Simulation summary

Ga4Al3P7 (R3m) was studied in DFT (LDA), where its hole mass (harmonic mean over directions) equals 0.264 m_e. Measurements on GaSb (F-43m) find a shear modulus of 34.2 GPa (isotropic average of measured elastic constants), a Young's modulus of 88 GPa (zincblende, isotropic polycrystal average), a C11 of 88.38 GPa, a C12 of 40.33 GPa (single crystal, 293 K, ultrasonic), a C44 of 43.2 GPa (300 K) and a Poisson's ratio of 0.31 (zincblende). Within vdW-DF2, zinc-blende GaSb (F-43m) is found to have a shear modulus (Hill average) of 20.14 GPa, a Young's modulus (Hill average) of 49.37 GPa, an elastic constant C11 of 50.09 GPa, an elastic constant C12 of 19.92 GPa, an elastic constant C44 of 24.45 GPa and a Poisson's ratio (Hill average) of 0.226. Within DFT (LDA), rhombohedral Zn3InGaO6 (R3m) is found to have a hole mass (harmonic mean over directions) of 0.508 m_e. orthorhombic ordered Ta0.5Nb0.5P (Pmm2) was studied in PET-OMat-S (machine-learned potential), where its bulk modulus equals 195 GPa.